CuTiBr4 [P21] / r²SCAN+U+rVV10 (remark: the magnetic order is undecided) / maximum local magnetic moment 0.91 μB / magnetization 0.08 T / energy gain of the FM state over the most stable alternative spin configuration 0.0 meV per magnetic atom
Eu2Lu4Zn3Al3 [I4/mmm] / PBE / maximum local magnetic moment 6.79 μB / magnetization 0.00 T / magnitude of the spin polarization at the Fermi level 0.0 % / energy gain of the FM state over the most stable alternative spin configuration -8 meV per magnetic atom
EuRh2Be2 [I4/mmm] / r2SCAN / maximum local magnetic moment 6.65 μB / magnetization 0.00 T / magnitude of the spin polarization at the Fermi level 0.0 % / energy gain of the FM state over the most stable alternative spin configuration -1 meV per magnetic atom
SrCo2H6 [P63/mcm] / r2SCAN (remark: the magnetic order is undecided) / maximum local magnetic moment 0.92 μB / magnetization 0.28 T / magnitude of the spin polarization at the Fermi level 52 % / energy gain of the FM state over the most stable alternative spin configuration 0.0 meV per magnetic atom
CrTe2 [Pnnm] / r2SCAN / maximum local magnetic moment 2.92 μB / magnetization 0.34 T / magnitude of the spin polarization at the Fermi level 23 % / energy gain of the FM state over the most stable alternative spin configuration 9 meV per magnetic atom; vs experiment: CrTe2 (P-3m1): saturation moment per atom 0.5667 μB
Na3Li4Cu2Br11 [P-1] / r2SCAN (remark: the magnetic order is undecided) / maximum local magnetic moment 0.50 μB / magnetization 0.05 T / energy gain of the FM state over the most stable alternative spin configuration 0.0 meV per magnetic atom
LiFeSiO4 [Pc] / r²SCAN+U / maximum local magnetic moment 3.82 μB / magnetization 0.00 T / energy gain of the FM state over the most stable alternative spin configuration -4 meV per magnetic atom
BaCmF6 [C2] / r2SCAN (remark: the magnetic order is undecided) / maximum local magnetic moment 5.52 μB / magnetization 0.57 T
K2Li3Mn4O10 [P1] / r²SCAN+U / maximum local magnetic moment 3.31 μB / magnetization 0.00 T / energy gain of the FM state over the most stable alternative spin configuration -1.6 meV per magnetic atom
RbMnFeF6 [Imma] / r²SCAN+U / maximum local magnetic moment 4.18 μB / magnetization 0.00 T / energy gain of the FM state over the most stable alternative spin configuration -72 meV per magnetic atom
NiAl(OH)6 [P1] / r²SCAN+U+rVV10 / maximum local magnetic moment 0.98 μB / magnetization 0.00 T / energy gain of the FM state over the most stable alternative spin configuration -2 meV per magnetic atom
Fe7BC2 [Cmc2_1] / PBE / maximum local magnetic moment 1.91 μB / magnetization 1.53 T / magnitude of the spin polarization at the Fermi level 38 % / energy gain of the FM state over the most stable alternative spin configuration 74 meV per magnetic atom
UAs [P6_3/mmc] / PBE / maximum local magnetic moment 2.26 μB / magnetization 0.63 T / magnitude of the spin polarization at the Fermi level 82 % / energy gain of the FM state over the most stable alternative spin configuration 42 meV per magnetic atom; vs experiment: UAs (phase not stated): ordered moment 1.89 μB (for U, 78 K, neutron diffraction)
LiSr2In [Fm-3m] / r2SCAN (remark: the magnetic order is undecided) / maximum local magnetic moment 0.12 μB / magnetization 0.01 T / magnitude of the spin polarization at the Fermi level 51 % / energy gain of the FM state over the most stable alternative spin configuration 1 meV per magnetic atom
KCuNpS3 [Cmcm] / r2SCAN / maximum local magnetic moment 2.98 μB / magnetization 0.24 T
Ca2MnOsO6 [P21/c] / r²SCAN+U / maximum local magnetic moment 3.38 μB / magnetization 0.00 T / energy gain of the FM state over the most stable alternative spin configuration -78 meV per magnetic atom
Li10Fe9O19 [P-1] / r²SCAN+U / maximum local magnetic moment 3.98 μB / magnetization 0.14 T / energy gain of the FM state over the most stable alternative spin configuration -71 meV per magnetic atom
Ca2MgIr3 [P6_3/mmc] / r2SCAN (remark: the magnetic order is undecided) / maximum local magnetic moment 0.17 μB / magnetization 0.05 T / magnitude of the spin polarization at the Fermi level 44 % / energy gain of the FM state over the most stable alternative spin configuration 1.2 meV per magnetic atom
LiCr2F6 [P4_2nm] / r2SCAN / maximum local magnetic moment 3.04 μB / magnetization 0.81 T / energy gain of the FM state over the most stable alternative spin configuration 5 meV per magnetic atom
Ni6InSn [P-6m2] / r2SCAN (remark: the magnetic order is undecided) / maximum local magnetic moment 0.09 μB / magnetization 0.05 T / magnitude of the spin polarization at the Fermi level 54 % / energy gain of the FM state over the most stable alternative spin configuration 0.0 meV per magnetic atom
CdMnTe2 [R3m] / r²SCAN+rVV10 / maximum local magnetic moment 4.37 μB / magnetization 0.00 T / energy gain of the FM state over the most stable alternative spin configuration -54 meV per magnetic atom
MnV3O(OH)10·H2O [P1] / r²SCAN+U+rVV10 / maximum local magnetic moment 4.12 μB / magnetization 0.54 T / energy gain of the FM state over the most stable alternative spin configuration 4 meV per magnetic atom
UAuSi [Pnma] / PBE / maximum local magnetic moment 2.29 μB / magnetization 0.56 T / magnitude of the spin polarization at the Fermi level 85 % / energy gain of the FM state over the most stable alternative spin configuration 39 meV per magnetic atom
URu3Si2 [P6/mmm] / r2SCAN / maximum local magnetic moment 2.20 μB / magnetization 0.23 T / magnitude of the spin polarization at the Fermi level 21 % / energy gain of the FM state over the most stable alternative spin configuration 21 meV per magnetic atom